1. BaPb3 (#166): PET-OMAD-S (machine-learned potential) atomic volume 32.7 A^3/atom
2. CoCu (#194), +1.6% uniaxial strain along [1-100]: MEAM (force field) atomic volume 11.7 A^3/atom
3. Ni4GeSi (P-6m2), at 7.5 GPa: PBE atomic volume 11.2 A^3/atom
4. Zr2SeTe3 (#156), +0.5% biaxial strain in the (0001) plane: LDA atomic volume 28.0 A^3/atom
5. ZrCuSi2 (P4/nmm): PET-MAD-S 1.6 (machine-learned potential) atomic volume 15.5 A^3/atom
6. Ga2AlBN4 (#8): rVV10 atomic volume 13.3 A^3/atom
7. ZrSiC2 (#186): PET-MAD-S 1.6 (machine-learned potential) atomic volume 13.5 A^3/atom
8. 1T-tantalum(IV) selenide: r2SCAN+rVV10 atomic volume 22.3 A^3/atom; vs measured: TaSe2 (P63/mmc): volume 21.67 Å³/atom (diffraction)
9. CoNi3Al4 (#123), +0.75% biaxial strain in the (001) plane: PET-OMat-S (machine-learned potential) atomic volume 12.0 A^3/atom
10. AlTa (#156): r2SCAN atomic volume 17.2 A^3/atom
11. SnSi4C5 (I-4m2): PET-OMat-S (machine-learned potential) atomic volume 11.5 A^3/atom
12. AuCu3-type YIn3 (#221): PET-OMAD-S (machine-learned potential) atomic volume 23.8 A^3/atom; vs measured: volume 24.33 Å³/atom (diffraction)
13. Ba3ZrHf2O9 (#123): PBEsol atomic volume 14.5 A^3/atom
14. CuAl2-type iron hemiboride: PET-OMat-S (machine-learned potential) atomic volume 9.0 A^3/atom; vs measured: volume 9.24 Å³/atom (diffraction)
15. wurtzite ZnTe (P63mc): Stillinger-Weber (force field) atomic volume 28.4 A^3/atom; vs measured: volume 27.59 Å³/atom (diffraction)
16. Ti3Ni3GeSi2 (#189), at 12 GPa: PBEsol atomic volume 12.4 A^3/atom